Calculated properties

compound	symmetry	system	theory	remark	result	expt.
MgZnSe2	P3m1	(11-20) surface, 6.2 Å film	PBE+D3(BJ)	-	conduction band minimum below the vacuum level 3.20 eV	-
ScGaO3	R3c	N substituting for O, 8.33% N	DFT (PBE)	-	a 5.240 Å; c 14.04 Å; average distance from the impurity site to the 4 nearest atoms 2.144 Å; atomic volume change ΔΩ/Ω_0 1.409 %	-
B2 Co1 V1	I-4m2, No. 119	(100) facet, 7.4 Å film	DFT (PBEsol)	-	E_vac − E_F 4.63 eV	-
As1 Ge1 P1 Zn1	R3m, No. 160	-	DFT (PBE)	-	a 3.992 Å; c 19.36 Å	-
Pt1 Se8 Sn2 Zr1	P2/m, No. 10	-	PBE+D3(BJ)	-	bulk modulus K 34 GPa	-
ordered Al0.25In0.75As0.25Sb0.75	R3m, No. 160	-	DFT (PBE)	doubtful: it includes the strain energy of another functional's geometry	enthalpy of formation -0.14 eV atom⁻¹	-
Ca1 Sb2 Zn2	P-3m1, No. 164	(11-20) facet, 6.6 Å film	DFT (PBEsol)	-	E_surf 0.58 J m-2	-
Cd2ZnSTe2	Cm	(010) surface, 6.6 Å film	DFT-LDA	-	conduction band minimum below the vacuum level 4.24 eV	-
Au1 Si3 Sr1	I4mm, No. 107	(100) facet, 8.8 Å film	BLYP	-	E_vac − E_F 3.37 eV	-
Ca2 N1	R-3m, No. 166	(11-20) facet, 3.6 Å film	DFT-LDA	-	E_vac − E_F 2.24 eV	Ca2 N1 (R-3m): work function 3.5 eV (photoemission)
Ta1 W1	Cmmm, No. 65	(100) facet, 11.1 Å film	DFT (PBEsol)	-	N(E) within ~0.2 eV of E_F 1.068 states/eV per atom	-
ordered In0.5Ga0.5S0.5Se0.5	-	2D form	hybrid DFT (HSE06)	doubtful	conduction band minimum below the vacuum level 3.49 eV	-
baddeleyite-type HfO2	-	neutral vacant O site (4-fold site), 24-atom cell, Hf-rich	PET-OMat-S (machine-learned potential)	-	defect formation enthalpy ΔH_f 1.01 eV	-
O4 Ta1 Ti1	I4_1md, No. 109	-	DFT (PBE)	-	N(E) within ~0.4 eV of E_F 0.450 states/eV per atom; spin polarisation of the electronic states near the Fermi level 64.16 %; largest atomic spin magnetic moment 0.534 μ_B	-
ordered In0.5Ga0.5Te	R-3m, No. 166	(11-20) facet, 8.5 Å film	RPBE	doubtful: it includes the strain energy of another functional's geometry	E_surf -0.06 J m-2	-
B1 C1 Ti2	P2_1/m, No. 11	(100) facet, 8.7 Å film	rev-vdW-DF2	-	N(E) within ~0.2 eV of E_F 0.356 states/eV per atom	-
Hg1 Mg6 Sn1	P4/mmm, No. 123	Zn atom occupying a Sn lattice site, 1 in 4	PW91	doubtful: it includes the strain energy of another functional's geometry	substitution energy 0.58 eV	-
TiSi	Cmmm	neutral Ti vacancy, 32-atom cell	DFT (r2SCAN)	-	average outward breathing displacement of the defect's nearest neighbours -0.059 Å; displacement d_max of the most displaced host atom 0.136 Å	-
O4 Ta1 W1	Cmmm, No. 65	Cl atom occupying an O lattice site (next to 1 Ta and 2 W), 25% Cl	LDA (VWN)	-	N(E) within ~0.4 eV of E_F 0.395 states/eV per atom	-
ordered Mg0.5Cd0.5I1.5Cl0.5	-	2D form	DFT (PBEsol)	-	E_vac − E_VBM 6.16 eV	-
Al1 As3 Ga3 N1	Pm, No. 6	-	DFT (PBEsol)	-	crystal density 5.092 g/cm3; mean NN distance 2.190 Å; a 6.203 Å; unit-cell parameter b 3.790 Å; c 6.589 Å; lattice angle β of the conventional cell 90.48 °	-
ordered Cs0.5Rb0.5Cl	P4/mmm, No. 123	-	HSE06@PBE	-	computed band gap 6.09 eV	-
Al1 As2 Ga2 Sb1	Imm2, No. 44	neutral vacant Ga site (next to 4 As), 30-atom cell	hybrid DFT (HSE06)	-	computed maximum gap around the Fermi energy 1.020 eV; computed energy gap between occupied and unoccupied states 0.000 eV	-
Cr1 O2 Sr1	P4/mmm, No. 123	Au atom occupying a Cr lattice site, 1 in 8	DFT (PBE)	doubtful: the moment doesn't fit the electron count, so bands are partly filled on this k-mesh	computed energy gap between occupied and unoccupied states 0.000 eV	-